DFT results

trigonal MoTiSiC3 (space group P3m1, #156) was studied in optB88-vdW, where its density of states within about 0.4 eV of the Fermi level equals 0.270 states/eV per atom. orthorhombic VSi2 (space group Fddd, #70) was studied in DFT (PBEsol), where its density of states within about 0.2 eV of the Fermi level equals 0.491 states/eV per atom. Si-III (-1% biaxial strain in the (111) plane) was studied in vdW-DF2, where its volume equals 20.0 Å³/atom. Experimentally, unstrained Si (Ia-3) has a volume of 18.26 Å³/atom (diffraction). Within DFT-LDA, monoclinic GeIBr (space group C2/m, #12) is found to have a lowest optical phonon at the zone centre (negative if imaginary) of 48.02 cm⁻¹. trigonal MoTiSi2C4 (space group P3m1, #156) was studied in hybrid DFT (HSE06), where its density of states within about 0.2 eV of the Fermi level equals 0.136 states/eV per atom, its shear modulus (Hill average) equals 93.28 GPa, its Young's modulus (Hill average) equals 244.3 GPa, its elastic constant C11 equals 373.0 GPa, its elastic constant C12 equals 150.8 GPa and its elastic constant C13 equals 125.1 GPa. Within SOGGA11, orthorhombic Zn4ScMg (space group Pmmm, #47) is found to have a volume of 18.6 Å³/atom. Within DFT (PBEsol), trigonal NaRbTeCl6 (space group P312, #149) (-1.2% uniaxial strain along [1-100]) is found to have a lowest optical phonon at the zone centre (negative if imaginary) of 17.66 cm⁻¹, a mean electronic relative permittivity of 2.892 and a long-wavelength refractive index (mean over directions) of 1.700. YPd2Al3 (space group P6/mmm) was studied in hybrid DFT (HSE06), where its calculated band gap equals 0.00 eV. cubic AlRu4Ge3 (space group Im-3m, #229) was studied in DFT (r2SCAN), where its longitudinal speed of sound in a polycrystal equals 5.942 km/s, its transverse speed of sound in a polycrystal equals 2.976 km/s and its elastic Debye temperature equals 418.0 K. Within HSE12s+SOC, tetragonal Ru2HfSi2 (space group I4/mmm, #139) (on the lattice of HfNi2Si2) is found to have a density of states within about 0.2 eV of the Fermi level of 0.508 states/eV per atom. Within r²SCAN+rVV10, trigonal SnHf2S3Se3 (space group P3m1, #156) (remark: without LO-TO splitting) is found to have a highest zone-center phonon of 349 cm-1. monoclinic V4Se4Br3Cl (space group Cm, #8) was studied in rVV10 (remark: doubtful), where its electron effective mass equals 1.97 m_e.